Benchmark for C6H16Ag2Cl4N2 (P21/c)

### Volume
| source | value | notes |
|---|---|---|
| r²SCAN+rVV10 | 10.62 Å³/atom | calculated |
| expt. | 11.20 Å³/atom | 293 K, diffraction |